Simulation summary

Compound & Symmetry & Case & Functional & Computed band gap E_g [eV] & experiment \\
\hline
HfNbTaTiC4 & P-1 & -1.6% biaxial strain in the (100) plane & HSE & 0.00 & - \\
LiZrRhPb & F-43m & - & HSE & 1.62 & - \\
Au6Sn2Bi3Sb & Amm2 & -0.8% uniaxial strain along [001] & HSE & 0.00 & - \\
ordered Hf1.5Ti0.5BiAs & P3m1 & - & GGA-PBEsol & 0.00 & - \\
RhIn3 & P42/mnm & under 2 GPa & r²SCAN & 0.00 & - \\
RbAlS2 & Immm & - & HSE & 4.04 & - \\
In3AlN3P & P3m1 & - & MS2 & 0.00 & - \\
Cu2CdSnS2Se2 & Fmm2 & - & HSE & 0.98 & - \\
CaSiOSe2 & P212121 & - & HSE & 4.45 & - \\
α-CuGaO2 & - & sheared by +3.38% between the [1-100] and [0001] axes & B3LYP & 2.85 & unstrained CuGaO2 (R-3m): band gap 2.55 eV (powder, optical absorption) \\
MgGa2Te4 & Ama2 & - & AM05 & 0.27 & - \\
Cd3Pb4S3Se4 & R3m & on the lattice of Mg3Pb4S3Se4 & GGA-PBEsol & 0.32 & - \\